First-principles data

According to PBE0, calcite-type AlBO3 (R-3c) has a computed smallest direct gap of 8.87 eV, a density ρ of 3.61 g/cm³ and an energy above the convex hull of competing phases of 24 meV/atom. According to r²SCAN+rVV10, CsGa₃Se₅ (P2₁/c) has a computed Kane energy at the minimum direct band gap of 0.00 eV. At the r2SCAN meta-GGA level, the (110) facet of half-Heusler ScPtSb shows an electron work function of 3.90 eV. At the r2SCAN meta-GGA level, CuVF₅ (C2/c) shows a formation energy from the elements of -2.66 eV/atom. At the r2SCAN meta-GGA level, the (211) surface of LaRuSn3 (Pm-3n) shows a surface energy per unit area of 1.09 J m-2. At the HSE06 hybrid DFT level, orthorhombic CaGeO₃ perovskite shows a computed smallest direct gap of 3.98 eV, a computed band gap in the presence of spin-orbit coupling of 3.91 eV, a density ρ of 5.17 g/cm³ and an energy above the convex hull of competing phases of 95 meV/atom. In experiments on it, the density is 5.17 g/cm³ (perovskite). At the r2SCAN meta-GGA level, CuGaSi₂As₄ (I4̄2m) shows a volume of 21.0 Å3/atom. At the r²SCAN+U+rVV10 level, KCoO₂ (Pbca) shows a formation energy from the elements of -1.39 eV/atom. At the HSE06 hybrid DFT level, PH₄Br (P4/nmm) shows a computed E_gap of 5.31 eV. At the HSE06 hybrid DFT level, ScAl₃N₄ (P3m1) shows a computed smallest direct gap of 4.64 eV, a density ρ of 3.48 g/cm³ and an energy above the convex hull of competing phases of 130 meV/atom. According to r²SCAN with independent particles and HSE06's gap, at 589 nm, Zn₂TaN₃ (Imm2) (gap: HSE06, wavelength: 589, thickness: 500) has a sub-direct-gap refractive index n(589 nm) of 2.58 and a birefringence at 589 nm (if below the direct band gap) of 0.141. According to DFT (PBEsol), LaZnGa₂AlP₄O (P6₃mc) has a magnetic moment of 0.00 Bohr magnetons per atom. At the r²SCAN+DMFT at 600 K with a fixed double counting level, CoZn₃ (P6₃/mmc) (double counting: fixed, bands: r2scan, kelvin: 600) (remark: with mostly assumed scattering) shows an electronic thermal conductivity κ_e in the paramagnetic state at 600 K from DMFT of 52.1 W m⁻¹ K⁻¹. According to r2SCAN meta-GGA, BaReOs₃Si₄ (P1) has a G of 58 GPa and an E of 152 GPa. According to HSE06 hybrid DFT, GeSb2Te4 (Pnma) has a computed smallest direct gap of 0.26 eV. At the HSE06 hybrid DFT level, HgGaAlSiAs₄ (P222) shows a magnetic moment of 0.00 Bohr magnetons per atom. At the HSE06 hybrid DFT level, Li₂BiAuO₄ (I4/mcm) shows a magnetic moment of 0.00 Bohr magnetons per atom. According to HSE06 hybrid DFT, MnSe (P63mc) has a site magnetic moment (max.) of 4.41 Bohr magnetons, a saturation magnetisation μ_0M_s of 0.00 T and an energy of the lowest non-ferromagnetic order relative to the ferromagnetic state of -75 meV per magnetic atom. According to r2SCAN meta-GGA, YScSbSe (R3m) has a volume of 24.9 Å3/atom. At the HSE06 hybrid DFT level, Al₂Th₂O₅S₂ (I4/mmm) shows a computed smallest direct gap of 2.61 eV and a computed band gap in the presence of spin-orbit coupling of 2.44 eV. At the r²SCAN+rVV10 level, Ba₄Al₄SnSi₃ (P6̄m2) shows a formation energy from the elements of -0.50 eV/atom. At the HSE06 hybrid DFT level, BaPtP₂O₇ (C2/c) shows a computed E_gap of 4.26 eV. At the HSE06, on the structure from r²SCAN, of the electrons alone, at long wavelengths level, TiSnO₄ (Pc) shows a birefringence at the HSE06 level of 0.024 and an index of refraction calculated with HSE06 of 2.169. At the r²SCAN+rVV10, from the optical spectrum level, Li₁₅Mg₉Pd₁₁AgSn₁₂ (P3m1) shows a conduction-electron plasma energy of 5.14 eV. At the a fit to the RPA's screening (on r²SCAN's bands) level, ZnBe₃Se₄ (Pmn2₁) shows a reciprocal screening length of 1.26 Å⁻¹. According to TASK, Hf₃OS₅ (P2₁/m) has a computed difference between the minimum direct gap and the fundamental gap with the TASK functional of 0.11 eV. At the r2SCAN meta-GGA level, MnCo₆Ni (Fm3̄m) shows a formation energy from the elements of 0.01 eV/atom. According to r2SCAN meta-GGA, Li₃Hg (Pm3̄m) has a volume of 17.6 Å3/atom. In the lab, Li3Hg (Fm-3m) shows a volume of 17.65 Å³/atom (diffraction). At the r²SCAN+rVV10 level, the (10-10) surface of BeMoN2 (P63mc) shows a surface energy per unit area of 2.71 J m-2. At the PBEsol, with the gap widened to HSE06's level, chalcopyrite MgSnSb₂ (carriers: electrons) shows an ε_∞ (scissor-corrected to the HSE06 gap) of 11.2 and a static relative permittivity ε_r with the bandgap opened to match HSE06 of 12.9. According to r²SCAN's bands fitted to HSE06's (with spin-orbit coupling), Hg₂W₃MoSe₆S₂ (P3̄m1) (temperature: 600, bands: hse06, doping: 19) has a band gap E_g used in the calculation (HSE06 including spin–orbit interaction, overlap counted as negative) of 0.67 eV. According to r²SCAN+DMFT at 600 K with no U on the anions, paramagnetic, orthorhombic CaVO₃ (Pnma) (double counting: following, bands: r2scan, kelvin: 600, wavelength: 5000) has a DMFT energy of the lowest plasmon for the most conductive or the average polarisation of 1.55 eV.